Simulation summary

Calculations on Tl2Ag2ThSe4 (C2/m) with the RPA on the volume (on r2SCAN's orbitals) yield an equilibrium volume V_0 within the random phase approximation (RPA) of 26.58 Å^3/atom.
With r2SCAN+rVV10, we obtain for the (1 1 0) surface plane of RbNaPbO3 (P2_1/m) a surface formation energy of 0.65 J/m^2.
With hybrid DFT (HSE06), we obtain for wurtzite-derived magnesium germanium nitride a theoretical energy gap of 4.14 eV. As measured, MgGeN2 (Pna21) has a band gap of 4.28 eV (film, optical transmittance).
Calculations on the (110) surface of Mg3MnS4 (P-43m) with DFT (r2SCAN) yield a surface formation energy of 0.67 J/m^2.
With r2SCAN, at 300 K with vibrations, we obtain for barium copper sulfide fluoride (P4/nmm) a r2SCAN volume at room temperature including vibrational effects of 19.42 Å^3/atom.
Calculations on the (11-22) surface plane of Dy5Pb3N (P6_3/mcm) with r2SCAN+rVV10 yield an E_vac − E_F of 3.55 eV.
With DFT (r2SCAN), we obtain for MnGaAl (Amm2) an average volume per atom of 16.3 Å^3/atom.
Calculations on cupric selenite (P-1) with DFT (r2SCAN) yield a theoretical direct band gap of 1.03 eV.
With DFT (r2SCAN), we obtain for Ti3GaO (Cmcm) a bulk modulus B_0 of 166 GPa.
With DFT (r2SCAN), we obtain for the (2 1 1) surface plane of tetragonal dichromium boride (no spin) an E_vac − E_F of 4.91 eV. As measured, Cr2B (Fddd) has a work function of 2.46 eV (extrapolated to 0 K from linear high-temperature dependence).
Calculations on CaGa6 (P4/mmm) with DFT (r2SCAN) yield a net spin moment of 0.00 μ_B/atom.
With DFT (r2SCAN), we obtain for Fe2Co3Si (Cmmm) a ρ of 7.85 g/cc, a decomposition energy ΔE_d (compound minus competing phases) of 43 meV/atom, an atomization energy per atom of 5.00 eV/atom and a density of states at the Fermi level of 0.29 per eV per atom.